DFT results

formula  symmetry  system  theory  remark  result  measured
Si2GeSn  P1  Sb substituting for Sn (next to 4 Si), 1 in 8  hybrid DFT (HSE06)  -  calculated largest gap near E_F 0.296 eV; calculated energy of the lowest unoccupied state relative to the highest occupied state 0.000 eV  -
ordered InP0.875As0.125  Amm2, no. 38  -  DFT (LDA)  -  calculated largest gap near E_F 0.213 eV; calculated energy of the lowest unoccupied state relative to the highest occupied state 0.213 eV  -
Hg3Zn3S4Se2  Pmm2  Li substituting for Zn (site 3 of 3), 1 in 6  r2SCAN+rVV10  -  calculated largest gap near E_F 0.764 eV; calculated energy of the lowest unoccupied state relative to the highest occupied state 0.000 eV  -
CdZn5Se3Te3  Cm, no. 8  -  hybrid DFT (HSE06)  -  calculated largest gap near E_F 1.849 eV; calculated energy of the lowest unoccupied state relative to the highest occupied state 1.849 eV  -
BaScAuSe3  Cmcm, no. 63  barium-site lanthanum (La_Ba), 1 in 6  hybrid DFT (HSE06)  -  calculated largest gap near E_F 1.424 eV; calculated energy of the lowest unoccupied state relative to the highest occupied state 0.000 eV  -
CdSiP2  I-42d, no. 122  phosphorus-site nitrogen (N_P), 1 in 16  HSE12  -  calculated largest gap near E_F 2.050 eV; calculated energy of the lowest unoccupied state relative to the highest occupied state 2.050 eV  undoped CdSiP2 (I-42d): band gap 2.25 eV
honeycomb Li2IrO3  -  -  hybrid DFT (HSE06)  -  calculated largest gap near E_F 1.923 eV; calculated energy of the lowest unoccupied state relative to the highest occupied state 1.477 eV  band gap 0.34 eV (optical conductivity onset)
delafossite LaCuO2  -  copper-site bismuth (Bi_Cu), 1 in 8  DD-RSH-CAM  doubtful: the run may have ended in a false, metastable or unconverged electronic or spin state  calculated largest gap near E_F 0.709 eV; calculated energy of the lowest unoccupied state relative to the highest occupied state 0.709 eV  -
SrInGeH  P3m1  neutral Sr vacancy, 36-atom cell  DFT-PBEsol  -  calculated largest gap near E_F 0.561 eV; calculated energy of the lowest unoccupied state relative to the highest occupied state 0.000 eV  -
In2Ga2SSe3  P1, no. 1  neutral selenium vacancy (V_Se) (site 4 of 6), 32-atom cell  HSE06+D3(BJ)  -  calculated largest gap near E_F 1.182 eV; calculated energy of the lowest unoccupied state relative to the highest occupied state 1.182 eV  -
triclinic CuWO4  -  tungsten-site iridium (Ir_W), 1 in 4  hybrid DFT (HSE06)  not the ground state; doubtful  calculated largest gap near E_F 1.763 eV; calculated energy of the lowest unoccupied state relative to the highest occupied state 1.763 eV; cell spin magnetic moment 3 Bohr magnetons; highest spin moment of any atom 0.775 Bohr magnetons  undoped CuWO4 (P-1): band gap 2.3 eV
Ag2CuPTe4  I-4, no. 82  silver-site gold (Au_Ag) (site 2 of 2), 1 in 8  HSEsol  -  calculated largest gap near E_F 0.465 eV; calculated energy of the lowest unoccupied state relative to the highest occupied state 0.465 eV  -
Na2AgP  Cmcm, no. 63  -  DFT (r2SCAN)  -  calculated largest gap near E_F 0.986 eV; calculated energy of the lowest unoccupied state relative to the highest occupied state 0.986 eV  -
ScInAlN3  P3m1, no. 156  -  DFT-PBEsol  -  calculated largest gap near E_F 0.987 eV; calculated energy of the lowest unoccupied state relative to the highest occupied state 0.987 eV  -
baryte (BaSO4)  -  neutral oxygen vacancy (V_O) (site 2 of 3), 48-atom cell  GW (G₀W₀@r2SCAN)  -  calculated largest gap near E_F 7.917 eV; calculated energy of the lowest unoccupied state relative to the highest occupied state 7.917 eV  -
Ga5AlAs2Sb4  Cm, no. 8  -  hybrid DFT (HSE06)  -  calculated largest gap near E_F 0.455 eV; calculated energy of the lowest unoccupied state relative to the highest occupied state 0.455 eV  -
LiCrS2  C2/m  -  hybrid DFT (HSE06)  -  calculated largest gap near E_F 2.243 eV; calculated energy of the lowest unoccupied state relative to the highest occupied state 2.243 eV; highest spin moment of any atom 2.843 Bohr magnetons  LiCrS2 (phase not stated): ordered moment 2.26 μB (for Cr, 4.2 K)
CsPbInCl6  P312, no. 149  indium-site tin (Sn_In), 25% Sn  DFT-PBEsol  -  calculated largest gap near E_F 1.659 eV; calculated energy of the lowest unoccupied state relative to the highest occupied state 0.227 eV  -
Sr2AsI  R-3m  La substituting for Sr, 1 in 14  AM05  -  calculated largest gap near E_F 1.602 eV; calculated energy of the lowest unoccupied state relative to the highest occupied state 0.000 eV  -
Hg2Zn5Se2Te5  P1  neutral Te-on-Se antisite (next to 4 Zn), 28-atom cell  hybrid DFT (HSE06)  -  calculated largest gap near E_F 1.258 eV; calculated energy of the lowest unoccupied state relative to the highest occupied state 1.258 eV  -
AgBC4N4  P-43m, no. 215  -  B1WC  -  calculated largest gap near E_F 5.877 eV; calculated energy of the lowest unoccupied state relative to the highest occupied state 5.877 eV  -
perovskite YTiO3  Pnma  P substituting for O (5-fold site), 1 in 24  vdW-DF2  -  calculated largest gap near E_F 1.400 eV; calculated energy of the lowest unoccupied state relative to the highest occupied state 0.000 eV  undoped YTiO3 (orthorhombic perovskite, Pnma): band gap 1.0 eV (Mott gap)
SeO2  Pmc21, no. 26  selenium-site antimony (Sb_Se) (site 2 of 2), 1 in 8  HSE03  -  calculated largest gap near E_F 1.966 eV; calculated energy of the lowest unoccupied state relative to the highest occupied state 1.209 eV; cell spin magnetic moment 1 Bohr magnetons; highest spin moment of any atom 0.334 Bohr magnetons  -
Y3Sc4AlN8  P2  neutral Al-on-Sc antisite (site 4 of 4), 32-atom cell  hybrid DFT (HSE06)  -  calculated largest gap near E_F 1.371 eV; calculated energy of the lowest unoccupied state relative to the highest occupied state 1.371 eV  -
Cs2AsBr5  I4mm  -  evGW@r2SCAN  -  calculated largest gap near E_F 4.997 eV; calculated energy of the lowest unoccupied state relative to the highest occupied state 4.997 eV  -
LuH2O2Cl  Pnma, no. 62  chlorine-site bromine (Br_Cl), 1 in 8  DFT-PBEsol  -  calculated largest gap near E_F 4.494 eV; calculated energy of the lowest unoccupied state relative to the highest occupied state 4.494 eV  -
TaVO5  Pnma  As substituting for O (site 1 of 4), 1 in 20  hybrid DFT (HSE06)  doubtful: differences from other cells or methods may come from unequal k-meshes, smearings or other settings  calculated largest gap near E_F 1.500 eV; cell spin magnetic moment 0.000 Bohr magnetons; highest spin moment of any atom 0.000 Bohr magnetons  -
Cd2Zn2Se3Te  Pm  -  r2SCANh  -  calculated largest gap near E_F 1.418 eV; calculated energy of the lowest unoccupied state relative to the highest occupied state 1.418 eV  -
rhombohedral perovskite LaAlO3  -  lanthanum-site europium (Eu_La), 1 in 8  hybrid DFT (HSE06)  -  calculated largest gap near E_F 3.565 eV; calculated energy of the lowest unoccupied state relative to the highest occupied state 1.918 eV; cell spin magnetic moment 6 Bohr magnetons; highest spin moment of any atom 5.923 Bohr magnetons  undoped LaAlO3 (perovskite, R-3c): band gap 5.6 eV
zinc-blende GaP  F-43m, no. 216  gallium-site vanadium, 1 in 27  HSE06+SOC  doubtful: the step to a band edge, which was taken from another method's bands, may not hold here  calculated largest gap near E_F 1.736 eV; calculated energy of the lowest unoccupied state relative to the highest occupied state 1.736 eV  GaP (F-43m): band gap 2.25 eV (p-type)
Sr2MgS3  P-3m1  neutral Mg vacancy, 24-atom cell  DFT (r2SCAN)  doubtful: the moment doesn't fit the electron count, so bands are partly filled on this k-mesh  calculated largest gap near E_F 2.821 eV; calculated energy of the lowest unoccupied state relative to the highest occupied state 0.000 eV  -
chalcopyrite CuBS2  -  boron-site cadmium (Cd_B), 1 in 10  hybrid DFT (HSE06)  -  calculated largest gap near E_F 2.878 eV; calculated energy of the lowest unoccupied state relative to the highest occupied state 0.000 eV  undoped CuBS2 (I-42d): band gap 3.61 eV (powder, UV-Vis diffuse reflectance)